DFT results

Calculations on zinc silicon nitride (R3m) (-2.4% biaxial strain in the (0001) plane) with PET-MAD-S 1.6 (machine-learned potential) (remark: without LO-TO splitting) yield a top zone-centre optical mode of 1044 cm-1.
Calculations on cadmium telluride (+3% biaxial strain in the (111) plane) with PET-MAD-S 1.6+D3(BJ) (machine-learned potential) (remark: without LO-TO splitting) yield a top zone-centre optical mode of 135 cm-1. Experimentally, unstrained CdTe (F-43m) has a highest zone-centre phonon of 141 cm⁻¹ (Raman scattering).
Calculations on ordered CdS0.5Se0.5 (P3m1) with DFT-PBE (remark: without LO-TO splitting) yield a top zone-centre optical mode of 245 cm-1.
Calculations on ordered Zr0.25Ti0.75O2 (P2) (at 5 GPa) with MACE-MPA-0 (machine-learned potential) (remark: without LO-TO splitting) yield a top zone-centre optical mode of 798 cm-1.
Calculations on Pb3CGe2 (I-4m2) with PET-OMAD-S (machine-learned potential) (remark: without LO-TO splitting) yield a top zone-centre optical mode of 388 cm-1.
Calculations on TeSe2 (P43212) with PET-MAD-S 1.6 (machine-learned potential) (remark: without LO-TO splitting) yield a top zone-centre optical mode of 208 cm-1.
Calculations on fluorite-type SnO2 (Fm-3m) (on the lattice of ZrO2) with PET-OMat-S (machine-learned potential) (remark: without LO-TO splitting) yield a top zone-centre optical mode of 519 cm-1. In the lab, unstrained SnO2 (rutile, P42/mnm) shows a highest zone-centre phonon of 777 cm⁻¹ (single crystal, B2g mode).
Calculations on 2H-tungsten diselenide (+1.6% uniaxial strain along [1-100]) with PBE+D3(BJ) (remark: without LO-TO splitting) yield a top zone-centre optical mode of 305 cm-1. When unstrained WSe2 (P63/mmc) is measured, the highest zone-centre phonon is 310 cm⁻¹ (resonant Raman scattering).